Compound; Symmetry; System; Functional; Remark; Result; observed
CdPbSn2Te4; P2/m; -; r2SCAN-L; -; energy of formation -0.35 eV/atom; -
Fe3GeO4; I-42m; keeping the Cu3GeO4 lattice; r2SCAN+rVV10; -; "density of states within about 0.2 eV of the Fermi level 0.495 states/eV per atom; spin polarisation near the Fermi level -88.64 %; largest spin moment on one atom 3.351 μB"; -
CuMn2Ni5; I4/mmm; -; MACE-MPA-0 (machine-learned potential); -; "elastic constant C44 124.0 GPa; Poisson's ratio (Hill average) 0.278; longitudinal speed of sound in a polycrystal 6.055 km/s; transverse speed of sound in a polycrystal 3.355 km/s; elastic Debye temperature 491.2 K"; -
C14H16Cl2N2O6; P-1; at 4 GPa; rVV10; doubtful: the cell isn't fully relaxed; volume 8.1 Å³/atom; C14H16Cl2N2O6 (P-1) at ambient pressure: volume = 9.91 Å³/atom (180 K, diffraction)